{"compound": "Al4PAs2Sb", "space_group": "No. 160", "method": "MACE-MPA-0 (machine-learned potential)", "minimum optical phonon frequency ω_min at the Γ point (imaginary modes negative) [cm^-1]": 53.49}
{"compound": "ordered AlP0.5As0.5", "space_group": "No. 160", "method": "GGA-PBE", "static ε_r": 10.9}
{"compound": "Ba3SrRu2O9", "space_group": "P-3m1", "method": "GGA-PBE", "remark": "doubtful", "largest on-site spin moment [Bohr magnetons]": 0.294}
{"compound": "PbRu2SnO6", "space_group": "P4/mmm", "method": "GGA-PBE", "cell length a [angstrom]": 3.981, "c [angstrom]": 7.913, "crystallographic density D_x [g/cm³]": 8.261, "mean nearest-neighbour (NN) spacing [angstrom]": 2.145}
{"compound": "Ru2Ir5Co5", "space_group": "No. 156", "method": "r²SCAN", "DOS within ~0.4 eV of E_F [states/eV per atom]": 0.984, "spin polarization near the Fermi level [%]": -7.01, "largest on-site spin moment [Bohr magnetons]": 2.087}
{"compound": "W2Nb2Se7Te", "space_group": "No. 156", "method": "PBE+D3(BJ)", "crystallographic density D_x [g/cm³]": 8.172, "mean nearest-neighbour (NN) spacing [angstrom]": 2.578, "cell length a [angstrom]": 3.372, "c [angstrom]": 25.47, "average of the 6 shortest interatomic distances from the Nb site [angstrom]": 2.582}
{"compound": "InAlPSb", "space_group": "No. 156", "system": "in the unit cell of GaAlPSb", "method": "LDA", "DOS within ~0.2 eV of E_F [states/eV per atom]": 0.151, "avg. Fermi velocity v_F [10⁵ m/s]": 3.349}
{"compound": "chalcopyrite AgGaSe2", "method": "LDA", "minimum optical phonon frequency ω_min at the Γ point (imaginary modes negative) [cm^-1]": 16.34}
{"compound": "ZrHfGe2Si2", "space_group": "No. 5", "system": "-0.75% [001] uniaxial strain", "method": "GGA-PBEsol", "atomic volume [A^3/atom]": 16.6}
{"compound": "TiMo3Co8", "space_group": "No. 115", "system": "in the unit cell of TiNb3Co8", "method": "GGA-PBEsol", "DOS within ~0.4 eV of E_F [states/eV per atom]": 1.629, "spin polarization near the Fermi level [%]": -13.71, "largest on-site spin moment [Bohr magnetons]": 0.633}
{"compound": "ordered Ta0.75Nb0.25Co2", "space_group": "No. 160", "system": "(0001)-plane biaxial strain: +3%", "method": "GGA-PBEsol", "magnetization M [μB/atom]": 0.26}
{"compound": "Ca4Bi2PN", "space_group": "No. 38", "method": "GGA-PBE", "DOS within ~0.2 eV of E_F [states/eV per atom]": 0.210}
{"compound": "EuSn3", "space_group": "No. 123", "experiment": "EuSn3 (AuCu3 type, Pm-3m): formation enthalpy = -50.48 kcal/mol", "method": "GGA-PBEsol", "formation energy [eV/atom]": -0.61}
{"compound": "Ni3Mn", "space_group": "No. 221", "system": "in the unit cell of Be3Mn", "experiment": "unstrained Ni3Mn (alloy, Pm-3m): ordered moment = 3.2 μB (for Mn, Neutron diffraction)", "method": "LDA", "DOS within ~0.2 eV of E_F [states/eV per atom]": 0.907, "avg. Fermi velocity v_F [10⁵ m/s]": 2.658, "spin polarization near the Fermi level [%]": 49.88, "largest on-site spin moment [Bohr magnetons]": 2.051}
{"compound": "CoPd2Ni3", "space_group": "No. 5", "system": "-1% [001] uniaxial strain", "method": "GGA-PBEsol", "atomic volume [A^3/atom]": 12.0}
{"compound": "CuMnP", "space_group": "P-62m", "method": "MACE-MPA-0 (machine-learned potential)", "remark": "doubtful: it relaxed to a cell whose proportions differ from the given one's by over 8%", "formation energy [eV/atom]": -0.18}